Task: estimate the SevenNet-0 (machine-learned potential) result for Co2ZrSi2 (I4/mmm, #139) (ε_[110] = -0.75%, uniaxial).
Answer: E_strain 0.394 meV/atom and σ (uniaxial, tension positive) -1.251 GPa

Q: What does DFT-r2SCAN give for Co2NiCu (R3m) (+1.6% biaxial strain in the (10-10) plane)?
A: The density of electronic states g(E) within roughly 0.2 eV on either side of the Fermi level is 0.811 states/eV per atom, the average electron speed at the Fermi level is 3.544 10⁵ m/s, the spin polarisation near the Fermi level is -66.18 % and the largest local magnetic moment (spin contribution) is 1.868 μ_B.

Q: What does DFT (LDA) give for ZrSSe (P3m1, #156) (remark: doubtful: it includes the strain energy of another functional's geometry)?
A: The formation energy is -1.5 eV atom⁻¹.

Q: What does DFT-HSE06 give for hafnium oxide (P4_2/nmc, #137)?
A: The calculated energy band gap is 6.2 eV.
Experiment gives HfO2 (phase not stated) a band gap of 5.8 eV (approximate).

Task: estimate the DFT-PBE result for willemite-II silicon nitride (I-43d, #220) (ε_[001] = +1.5%, uniaxial).
Answer: cell volume per atom 10 Å³/atom
Measurements on unstrained Si3N4 (P63/m) find a volume of 10.40 Å³/atom (295 K, diffraction).

Q: What does DFT-PBEsol give for In2AlSb3 (P3m1)?
A: The shear modulus (VRH average) is 23.00 GPa, the polycrystalline Young's modulus (Hill) is 59.18 GPa, the elastic tensor component C11 is 80.86 GPa, the elastic tensor component C12 is 31.34 GPa, the elastic tensor component C13 is 26.06 GPa and the elastic tensor component C33 is 86.94 GPa.

Task: estimate the DFT-PBE result for In4PSb3 (Pmm2, #25).
Answer: frequency of the lowest Γ-point optical mode (negative values denote imaginary frequencies) 39.43 cm-1

Q: What does DFT-PBEsol give for InGaPSb (Pmm2, #25) (-1.6% equibiaxial strain in (010))?
A: The frequency of the lowest Γ-point optical mode (negative values denote imaginary frequencies) is 41.79 cm-1.

Task: estimate the PET-OMat-S (machine-learned potential) result for MnFeNi2 (Pmmm) (+1% biaxial strain in the (100) plane).
Answer: cell volume per atom 12 Å³/atom

Task: estimate the PBE+U result for zinc-blende mercury selenide (in the CdSe lattice).
Answer: bulk modulus 50 GPa
Measurements on unstrained HgSe (F-43m) find a bulk modulus of 53.8 GPa.

Q: What does DFT-PBEsol give for rock-salt lanthanum bismuthide?
A: The density of electronic states g(E) within roughly 0.2 eV on either side of the Fermi level is 0.155 states/eV per atom, the average electron speed at the Fermi level is 5.200 10⁵ m/s, the shear modulus (VRH average) is 28.20 GPa, the polycrystalline Young's modulus (Hill) is 71.69 GPa, the elastic tensor component C11 is 132.0 GPa and the elastic tensor component C12 is 12.36 GPa.

Task: estimate the HSE06@PBE result for a two-dimensional (2D) nanosheet of Cd3ICl5 (remark: doubtful).
Answer: electron affinity 3.2 eV

Q: What does DFT-PBEsol give for LaKO2 (P6_3/mmc, #194)?
A: The cell volume per atom is 22 Å³/atom.
In the lab, LaKO2 (R-3m) shows a volume of 18.49 Å³/atom (diffraction).

Task: estimate the DFT-r2SCAN result for W3MoO8 (P-6m2, #187).
Answer: orientationally averaged electronic relative permittivity ε_r,∞ 8.645 and polarization-averaged long-wavelength refractive index 2.940

Task: estimate the DFT-PBE result for SnGeO4 (Cmmm, #65) (+3% equibiaxial strain in (010)).
Answer: frequency of the lowest Γ-point optical mode (negative values denote imaginary frequencies) 145.4 cm-1

Task: estimate the RPBE result for indium arsenide (Pa-3, #205).
Answer: calculated Vickers hardness (empirical relation) 3.581 GPa, speed of sound (longitudinal, polycrystalline) 3.691 km s⁻¹, polycrystalline transverse sound velocity 2.072 km s⁻¹ and Θ_D (elastic) 224.7 K
In the lab, InAs (F-43m) shows a longitudinal speed of sound of 4.2 km/s and a transverse speed of sound of 2.35 km/s. In the lab, InAs (cubic, F-43m) shows a Debye temperature of 248 K (300 K). In the lab, InAs (sphalerite, F-43m) shows a microindentation hardness of 3.24 GPa.